Calculations on CsAuSe in Cmcm (ε_[100] = +2.4%, uniaxial) with PBE+SOC yield a calculated lowest direct bandgap of 1.810 eV. Calculations on SnCl4 in P2/c with optB88-vdW yield a calculated lowest direct bandgap of 1.871 eV. With PBE0@PBE, we obtain for Sn3Ge2SiN8 in Pm (+1% biaxial strain in the (001) plane) a calculated lowest direct bandgap of 3.009 eV. Calculations on vacancy-ordered double perovskite Cs2SnBr6 in Fm-3m with HSE06@PBE yield a calculated lowest direct bandgap of 2.469 eV. With HSEsol, we obtain for ordered Hf0.5Zr0.5O2 in P-4m2 (at the lattice parameters of HfGeO4) a calculated lowest direct bandgap of 6.077 eV. With LDA, we obtain for BaCdF4 in R-3m a calculated lowest direct bandgap of 4.163 eV. With vdW-DF-cx, we obtain for Hf2ZrS6 in R-3 ((0001) in-plane biaxial strain of +1%) a calculated lowest direct bandgap of 1.438 eV. With HSE06, we obtain for wurtzite MgO in P63mc (+1.5% biaxial strain in the (11-20) plane) a calculated lowest direct bandgap of 5.062 eV. In the lab, unstrained MgO (NaCl type, Fm-3m) shows a band gap of 8.0 eV. With mBJ, we obtain for GeSi2N4 in Cc a calculated lowest direct bandgap of 4.440 eV. Calculations on SnGeN2 in Ima2 with PBE0@PBE yield a calculated lowest direct bandgap of 2.793 eV. Calculations on ordered PbHf0.5Zr0.5O3 in P4/mmm (at 9 gigapascals) with HSE06@PBE yield a calculated lowest direct bandgap of 3.500 eV. With HSE06, we obtain for Li2S in Fm-3m a calculated lowest direct bandgap of 5.709 eV. Calculations on TiO2 in Fd-3m with GW (G0W0@PBE) yield a calculated lowest direct bandgap of 5.376 eV. Experiment gives TiO2 (anatase, I41/amd) a smallest direct gap of 3.98 eV (experiment quoted from earlier work). With HSE06, we obtain for In3TeSeS in Cm (remark: doubtful: the step to a band edge, which was taken from another method's bands, may not hold here) a calculated lowest direct bandgap of 0.982 eV. With SCAN, we obtain for GaB2N2P in Amm2 a calculated lowest direct bandgap of 1.273 eV. With HSE06, we obtain for BiScO3 in Pm-3m a calculated lowest direct bandgap of 2.052 eV. Calculations on NaAg3Li4S4 in P-43m ((001)-plane biaxial strain: +2%, cell clamped out of plane) with LDA yield a calculated lowest direct bandgap of 1.000 eV. Calculations on ordered Sn0.5Ge0.25Si0.25O2 in Pmmm (ε_[100] = -0.8%, uniaxial) with HSE06@PBE yield a calculated lowest direct bandgap of 2.786 eV. With LDA (VWN), we obtain for BaTaNO2 in P4/mmm a calculated lowest direct bandgap of 0.191 eV. With HSE06@PBE, we obtain for MgLa2O4 in I4/mmm a calculated lowest direct bandgap of 4.375 eV. Calculations on LiCu3O2 in R-3m with GW (G0W0@LDA) yield a calculated lowest direct bandgap of 2.226 eV. With PBE0+D3(BJ), we obtain for ordered Mg0.25Zn0.75O in P3m1 a calculated lowest direct bandgap of 3.535 eV. In the lab, Mg0.25Zn0.75O (alloy, P63mc) shows a band gap of 3.83 eV (film, optical absorption). Calculations on ordered Ga0.6Al0.4N in R3m ((0001) in-plane biaxial strain of +0.75%) with HSE06 yield a calculated lowest direct bandgap of 3.580 eV. Experimentally, Ga0.6Al0.4N (alloy, wurtzite, P63mc) has a band gap of 4.22 eV (film, 295 K, optical transmission). Calculations on ordered Sc0.75In0.25N in R-3m with PW91 yield a calculated lowest direct bandgap of 1.660 eV.